| Crystal | Space group | Case | Theory | Remark | Result | lab value |
|---|---|---|---|---|---|---|
| cubic perovskite strontium titanium trioxide | - | +0.5% uniaxial deformation along [001] | DFT (PBE) | - | density 4.964 g/cm³; mean distance to the nearest neighbour 2.134 Å; shortest distance from Sr to its first shell of neighbours 2.784 Å; longest distance from Sr to its first shell of neighbours 2.792 Å; mean transverse strain -0.118 % | unstrained SrTiO3 (cubic, Pm-3m): density = 5.11 g/cm³ |
| YSc4InN6 | Cm | +2% biaxial strain parallel to (100), zero out-of-plane strain | hybrid DFT (HSE06) | - | calculated band gap 1.53 eV | - |
| Mo2Ni3Ag3 | Pm | +1.5% shear, axes [010] and [100] | DFT (PBE) | - | density of states within about 0.2 eV of the Fermi level 0.934 states/eV per atom; energy relative to the unstrained cell 0.524 meV/atom; shear stress 0.752 GPa | - |
| Sn2GeSiO8 | Pm | - | DFT (PBE) | - | hole mass (harmonic mean over directions) 1.623 m_e | - |
| W3MoTeSe7 | Pm | -3% isotropic strain within the (001) plane | PBE+D3(BJ) | - | energy relative to the unstrained cell 26.06 meV/atom; mean in-plane stress, positive in tension -6.718 GPa | - |
| ZrHfS2Se2 | P-3m1 | - | PBE+D3(BJ) | - | volume 22.9 Å³/atom | - |
| silicon(IV) oxide | C2/c | -1.5% uniaxial deformation along [001] | revPBE+D3(BJ) | - | hole mass (harmonic mean over directions) 2.323 m_e | - |
| tantalum monophosphide | P-6m2 | under 2.5 GPa | PET-OMat-S (machine-learned potential) | - | volume 15.7 Å³/atom | - |
| wurtzite zinc monoxide | P6_3mc | - | PBE+D3(BJ) | - | elastic constant C33 222.1 GPa; elastic constant C44 33.47 GPa; Poisson's ratio (Hill average) 0.366; longitudinal speed of sound in a polycrystal 5.800 km/s; transverse speed of sound in a polycrystal 2.668 km/s; elastic Debye temperature 388.7 K | C33 = 210.6 GPa (single crystal), C44 = 42.47 GPa (single crystal, 300 K), Poisson's ratio = 0.357 (wurtzite, single crystal, 293 K, Hill average from single-crystal constants, ultrasonic pulse), longitudinal speed of sound = 6350 m/s, transverse speed of sound = 2.857 km/s (wurtzite, single crystal, 298 K, Hill average from single-crystal constants, ultrasonic pulse), Debye temperature = 416 K (wurtzite, extrapolated to 0 K) |
| Ta5NbC6 | Pmmm | - | DFT (PBEsol) | - | formation energy -0.68 eV/atom | - |
| platinum disulphide | P-3m1 | +0.8% isotropic strain within the (0001) plane | r2SCAN+D3(BJ)-ATM | doubtful: it relaxed to a cell whose proportions differ from the given one's by over 8% | volume 18.9 Å³/atom | unstrained PtS2 (P-3m1): volume = 18.26 Å³/atom (diffraction) |
| Co2AgCu3 | Pm | - | DFT (r2SCAN) | - | net magnetic moment 0.60 μB/atom | - |
| La2Ag2ZnSn | Pc | - | vdW-DF | doubtful: it includes the strain energy of another functional's geometry | formation energy -0.34 eV/atom | - |
| RbAu4In2 | I4/mcm | -0.8% uniaxial deformation along [001] | DFT (r2SCAN) | - | density of states within about 0.4 eV of the Fermi level 0.337 states/eV per atom; energy relative to the unstrained cell 0.698 meV/atom; uniaxial stress, positive in tension -1.199 GPa | - |
| CoPt3Si4 | Pm | - | DFT (PBE) | - | lowest optical phonon at the zone centre (negative if imaginary) 58.84 cm⁻¹ | - |
| ScGe2SbTe5 | P3m1 | +0.5% uniaxial deformation along [11-20] | DFT-LDA | - | hole mass (harmonic mean over directions) 0.116 m_e | - |
| PdZn3 | P-6m2 | - | DFT-LDA | - | elastic Debye temperature 339.0 K | - |
| TiNbO4 | I-4m2 | +1.6% isotropic strain within the (001) plane | DFT (PBE) | - | lattice constant a 3.988 Å; lattice constant c 9.560 Å; density 4.473 g/cm³; mean distance to the nearest neighbour 2.017 Å; shortest distance from Nb to its first shell of neighbours 2.011 Å; longest distance from Nb to its first shell of neighbours 2.027 Å | - |
| ordered Hf0.5Zr0.5Se2 | P-4m2 | - | DFT (PBE) | doubtful: the gap is so narrow that the bands may be inverted | mean electron effective mass 0.45 m_e | - |
| K2Ca2AsSb | P4mm | - | PET-OMAD-S (machine-learned potential) | without LO-TO splitting | highest zone-center phonon frequency 214 cm-1 | - |
| Y5AlN6 | P-6m2 | - | DFT (PBEsol) | - | lattice constant a 3.933 Å; lattice constant c 14.17 Å; density 4.859 g/cm³; mean distance to the nearest neighbour 2.204 Å | - |
| WMo2Si6 | C222 | -4.5% uniaxial deformation along [010] | hybrid DFT (HSE06) | - | calculated band gap 0.51 eV | - |
| HfSi3C2Ge2 | Pm | - | DFT (PBEsol) | - | formation energy 0.10 eV/atom | - |
| HfAl | P4/mmm | - | DFT (PBEsol) | - | lowest optical phonon at the zone centre (negative if imaginary) 230.6 cm⁻¹ | - |
| Si3Ge5 | P-43m | - | SCAN | - | formation energy 0.03 eV/atom | - |
| scandium orthoaluminate | C2/m | -2.25% isotropic strain within the (001) plane | DFT (PBE) | - | longest distance from Al to its first shell of neighbours 2.116 Å; strain normal to the (001) plane 1.593 % | - |
| CdHgSTe | P3m1 | - | PW91 | doubtful | elastic constant C44 9.66 GPa; Poisson's ratio (Hill average) 0.384; longitudinal speed of sound in a polycrystal 3.113 km/s; transverse speed of sound in a polycrystal 1.350 km/s; elastic Debye temperature 143.9 K | - |
| Ti3O | P312 | - | DFT (PBE) | doubtful: it includes the strain energy of another functional's geometry | formation energy -1.38 eV/atom | - |
| Ba4CdO5 | I4/mmm | - | WC | - | formation energy -2.47 eV/atom | - |
| Al4PAs3 | Pm | - | HSE06@PBE | - | calculated smallest direct gap 2.380 eV | - |
| HfSn2SiO8 | C2/m | - | DFT (r2SCAN) | - | formation energy -2.56 eV/atom | - |
| Ag2AuSn | Pm | on the lattice of Ag2CuSn | DFT (PBEsol) | - | mean distance to the nearest neighbour 2.829 Å; mean distance from the Au site to its 12 nearest neighbours 2.880 Å | - |